| Crystal | Symmetry | Functional | Remark | E_form [eV per atom] | lab value |
|---|---|---|---|---|---|
| Ti4O7 | P-1 | PBE+D3 | - | -3.00 | formation enthalpy -3389.6 kJ/mol (298 K) |
| Ca3WO6 | P2_1/c | rev-vdW-DF2 | - | -3.02 | formation enthalpy -2933 kJ/mol, or -3.0399 eV/atom (298 K) |
| YB6 | Pm-3m | LAK | - | -0.43 | - |
| orthorhombic GeS2 | - | HSEsol | it relaxed far from the starting structure | -0.40 | GeS2 (phase not stated): formation enthalpy -125.4 kJ/mol (298 K) |
| K2Te | Fm-3m | HSE | - | -1.15 | - |
| UB4 | P4/mbm | HSEsol | - | -0.62 | formation enthalpy -58.7 kcal/mol (298 K) |
| CsCl-type CsI | Pm-3m | PBE0 | - | -1.70 | formation enthalpy -337 kJ/mol, or -1.75 eV/atom (298 K) |
| InF3 | R-3c | PBE+D3 | - | -2.50 | formation enthalpy -1189.9 kJ/mol (298 K) |
| YNiC2 | Amm2 | revPBE | - | -0.31 | - |
| PtCu3 | Pm-3m | vdW-DF2 | - | -0.14 | formation enthalpy -43.19 kJ/mol (powder, direct synthesis calorimetry) |
| Zn2GeO4 | R-3 | HSE | - | -1.67 | - |
| SrCrO4 | P21/c | B3LYP | - | -2.46 | formation enthalpy -1435 kJ/mol (monoclinic) |
| NbS2Cl2 | C2/m | BLYP | it relaxed far from the starting structure | -1.05 | - |
| thenardite-type Ag2SO4 | - | GGA-PBEsol | - | -0.88 | formation enthalpy -170.5 kcal/mol, or -1.0562 eV/atom (II, 298 K) |
| pyrite-type SiP2 | Pa-3 | r²SCAN | - | -0.14 | - |
| La5Si3 | I4/mcm | MACE-MPA-0 (a learned potential that was trained on PBE), at its own relaxed structure and not DFT's | - | -0.62 | - |
| wittichenite (BiCu3S3) | - | optB88-vdW | - | -0.27 | formation enthalpy -210 kJ/mol (at 298 K, by electromotive force measurements) |
| perovskite KCoF3 | Pm-3m | HSE06+D3 | - | -2.74 | - |
| β-CdTeO3 | - | r²SCAN+rVV10 | - | -1.29 | CdTeO3 (amorphous): formation enthalpy -618 kJ/mol |
| TlAsS2 | P21/c | vdW-DF2 | - | -0.37 | - |
| double perovskite Ba2MgWO6 | Fm-3m | rev-vdW-DF2 | - | -2.96 | - |
| zircon-type YVO4 | - | r²SCAN+D3 | - | -3.30 | - |
| cubic SrF2 | Fm-3m | PET-OMat (a learned potential that was trained on PBE), at its own relaxed structure and not DFT's | - | -3.93 | formation enthalpy -1217 kJ/mol (298 K, experimental value from the JANAF tables) |
| Hg2SO4 | P2/c | GGA-PBEsol | - | -1.01 | formation enthalpy -743.1 kJ/mol (monoclinic, 298 K) |